DFT results

With DFT (PBEsol), we obtain for Zn substituting for As in RhNiAs (P4/nmm) (25% Zn) a lattice constant a of 3.530 Å, a lattice constant c of 6.177 Å, a mean distance from the doped site to its 9 nearest neighbours of 2.485 Å and a change in volume per atom of -0.523 %.
Measurements on MoSe2 (P63/mmc) find a = 3.292, c = 12.936 Å (X-ray diffraction). With PBE+D3(BJ), we obtain for 2H-MoSe₂ a lattice constant a of 3.278 Å and a lattice constant c of 12.73 Å.
Calculations on Bi₃SbS₃Te₃ (Pm, no. 6) with PBE+D3(BJ) yield a lattice constant a of 7.190 Å, a lattice constant b of 4.149 Å, a lattice constant c of 9.991 Å, a density of 7.048 g/cm³, a mean distance to the nearest neighbour of 2.894 Å and a β of the conventional cell of 103.9 °.
Calculations on chlorine replacing boron (Cl_{B}) (site 2 of 3) in hP12-WB₂ (P6₃/mmc, no. 194) (1 of 32 replaced) with DFT (PBE) yield a lattice constant a of 3.033 Å, a lattice constant c of 14.55 Å, a mean distance from the doped site to its 3 nearest neighbours of 2.284 Å and a change in volume per atom of 4.436 %.
With DFT (PBEsol), we obtain for zinc replacing cobalt (Zn_{Co}) in Hf-Co compound HfCo₂ (Fd-3m, no. 227) (1 of 16 replaced) a lattice constant a of 6.791 Å, a mean distance from the doped site to its 6 nearest neighbours of 2.425 Å and a change in volume per atom of 1.505 %.
Calculations on gallium replacing aluminum (Ga_{Al}) in layered hexagonal AlN (1 of 16 replaced) with DFT (PBEsol) yield a lattice constant a of 3.302 Å, a lattice constant c of 4.173 Å, a mean distance from the doped site to its 5 nearest neighbours of 2.018 Å and a change in volume per atom of 0.861 %.
With DFT (PBE), we obtain for chlorine replacing oxygen (Cl_{O}) in La₆In₂CO (P4/mmm, no. 123) (1 of 4 replaced) a lattice constant a of 5.215 Å, a lattice constant c of 10.46 Å, a mean distance from the doped site to its 6 nearest neighbours of 2.806 Å and a change in volume per atom of 2.840 %.
With DFT (PBEsol), we obtain for aluminum replacing silicon (Al_{Si}) (6-fold site) in ordered Ge₁.₅Si₁.₅N₄ (Imm2, no. 44) (1 of 6 replaced) a lattice constant a of 5.663 Å, a lattice constant b of 5.677 Å, a lattice constant c of 8.019 Å, a mean distance from the doped site to its 6 nearest neighbours of 1.984 Å and a change in volume per atom of 1.116 %.
With DFT (PBEsol), we obtain for ordered W₀.₅Mo₀.₅O₃ (P4mm, no. 99) a lattice constant a of 5.285 Å and a lattice constant c of 3.974 Å.
With DFT (PBEsol), we obtain for ordered InAs₀.₅P₀.₅ (P-4m2, no. 115) a lattice constant a of 4.230 Å and a lattice constant c of 5.979 Å.
With rev-vdW-DF2, we obtain for the iron gallium chloride FeGaCl₆ (R3, no. 146) (remark: doubtful: the run may have ended in a false, metastable or unconverged electronic or spin state) a lattice constant a of 5.923 Å, a lattice constant c of 16.95 Å, a density of 3.273 g/cm³, a mean distance to the nearest neighbour of 2.279 Å and a mean spacing of the layers of 5.649 Å.
With DFT (PBEsol), we obtain for silicon replacing aluminum (Si_{Al}) in C15 CaAl₂ (1 of 16 replaced) a lattice constant a of 7.904 Å, a mean distance from the doped site to its 6 nearest neighbours of 2.790 Å and a change in volume per atom of -1.228 %.
Calculations on lead replacing magnesium (Pb_{Mg}) (4-fold site) in Mg-Au-Zn-Sn compound Mg₂AuZnSn₂ (R3m, no. 160) (1 of 8 replaced) with DFT (PBEsol) yield a lattice constant a of 4.558 Å, a lattice constant c of 22.33 Å, a mean distance from the doped site to its 4 nearest neighbours of 2.858 Å and a change in volume per atom of 2.780 %.
Calculations on the scandium gallium aluminum oxide ScGaAl₂O₆ (R3, no. 146) with DFT-LDA yield a lattice constant a of 4.907 Å, a lattice constant c of 13.36 Å, a density of 4.732 g/cm³, a mean distance to the nearest neighbour of 1.882 Å and a mean distance from Al to its 6 nearest neighbours of 1.906 Å.
Calculations on Zr substituting for Ti in rock-salt TiN (Fm-3m) (25% Zr) with DFT (PBEsol) yield a lattice constant a of 4.316 Å, a mean distance from the doped site to its 6 nearest neighbours of 2.158 Å and a change in volume per atom of 8.035 %.
Measurements on HfSiS (P4/nmm) find a = 3.52, c = 8 Å (tetragonal PbFCl type). Calculations on HfSiS (P4/nmm) with DFT (PBEsol) yield a lattice constant a of 3.487 Å, a density of 8.173 g/cm³, a mean distance to the nearest neighbour of 2.571 Å and a mean distance from Hf to its 9 nearest neighbours of 2.705 Å.